Computed values

Q: What does r²SCAN+rVV10 give for WVS2Se2 in P-6m2?
A: The largest local magnetic moment (spin contribution) is 1.074 μB.

Task: estimate the PBE result for sodium ferrite in C2/m (+1.5% equibiaxial strain in (001), other strain components zero).
Answer: largest local magnetic moment (spin contribution) 3.820 μB, ΔE vs. the undeformed cell 4.167 meV per atom and direction-averaged in-plane stress σ_ip (positive for tension) 4.340 GPa
As measured, unstrained NaFeO2 (β, Pna21) has an ordered moment of 4.2 μB (for Fe, 290 K).

Q: What does HSE06 give for Cr2SbTe in P-6m2 (under biaxial strain of +1.2% in the (0001) plane)?
A: The largest local magnetic moment (spin contribution) is 3.777 μB.

Q: What does WC give for LiVF3 in R-3 (-0.5% biaxial strain in the (0001) plane)?
A: The largest local magnetic moment (spin contribution) is 2.224 μB.

Q: What does PW91 give for cubic lanthanum iron oxide (P = 2.5 GPa) (remark: doubtful)?
A: The largest local magnetic moment (spin contribution) is 2.570 μB.
In the lab, LaFeO3 (orthorhombic perovskite, Pnma) at ambient pressure shows an ordered moment of 4.6 μB (for Fe).

Q: What does r²SCAN give for Mn2Ni2W2O9 in P-3c1?
A: The largest local magnetic moment (spin contribution) is 4.490 μB.

Q: What does HSE06 give for FeS in I-4m2?
A: The largest local magnetic moment (spin contribution) is 3.153 μB.
In experiments on FeS (hexagonal), the ordered moment is 4 μB (for Fe, neutron diffraction).

Q: What does r²SCAN give for tetragonal scheelite bismuth orthovanadate in I41/a?
A: The largest local magnetic moment (spin contribution) is 0.000 μB.

Task: estimate the PBE result for Ba2CaCr10Cd in Immm.
Answer: largest local magnetic moment (spin contribution) 3.010 μB

Q: What does PBEsol give for double perovskite Ba2LiOsO6 (+1.5% equibiaxial strain in (111), other strain components zero) (remark: doubtful: the smearing may have much effect on the result)?
A: The largest local magnetic moment (spin contribution) is 0.000 μB.

Q: What does PBE give for silver chromium disulfide in R3m (ε_[1-100] = -1.5%, uniaxial)?
A: The largest local magnetic moment (spin contribution) is 3.206 μB.
In the lab, unstrained AgCrS2 (R3m) shows an ordered moment of 2.66 μB (for Cr, 1.5 K, neutron powder diffraction).

Q: What does LDA+U give for β-manganese(IV) oxide?
A: The largest local magnetic moment (spin contribution) is 2.881 μB.
In the lab, it shows an ordered moment of 2.34 μB (rutile, for Mn, neutron scattering).

Q: What does LDA give for ilmenite-type MnGeO3 in R-3 (-3.6% uniaxial strain along [0001], other dimensions held)?
A: The largest local magnetic moment (spin contribution) is 4.316 μB.
Experiment gives MnGeO3 (R-3) an ordered moment of 4.6 μB (for Mn, at 4.2 K, by neutron diffraction, on a powder).

Task: estimate the LAK result for vanadium oxymonochloride in Pmmn (-2.4% equibiaxial strain in (001), other strain components zero).
Answer: largest local magnetic moment (spin contribution) 1.860 μB
As measured, unstrained VOCl (Pmmn) has an ordered moment of 1.3 μB (for V, 2 K, neutron powder diffraction).

Task: estimate the MS2 result for sodium chromium oxide in C2/m (P = 4.5 GPa).
Answer: largest local magnetic moment (spin contribution) 2.767 μB

Task: estimate the PBE+U result for Mn2SnTiO6 in R3.
Answer: largest local magnetic moment (spin contribution) 4.555 μB

Task: estimate the r²SCAN result for Cs2Sb2Ni2O7 in P-3m1.
Answer: largest local magnetic moment (spin contribution) 1.850 μB

Q: What does rev-vdW-DF2 give for a 2D sheet of ordered W0.5Mo0.5VO5 (biaxial in-plane strain ε = +1%)?
A: The largest local magnetic moment (spin contribution) is 0.903 μB.

Task: estimate the PBE+U result for LaMn3B4O12 in R32.
Answer: largest local magnetic moment (spin contribution) 4.120 μB

Task: estimate the HSE06 result for a 2D sheet of vanadium(IV) sulfide (biaxial in-plane strain ε = +2.4%) (remark: doubtful).
Answer: largest local magnetic moment (spin contribution) 1.230 μB

Q: What does PBE+U give for AgMnFeF6 in P321?
A: The largest local magnetic moment (spin contribution) is 4.660 μB.

Task: estimate the r²SCAN result for Mn5FeO8 in Cm.
Answer: largest local magnetic moment (spin contribution) 4.440 μB

Task: estimate the PBE+U result for Ni2Sn2O7 in Fd-3m.
Answer: largest local magnetic moment (spin contribution) 1.520 μB

Q: What does r²SCAN give for Mn2Co2OF6 in Fd-3m?
A: The largest local magnetic moment (spin contribution) is 4.640 μB.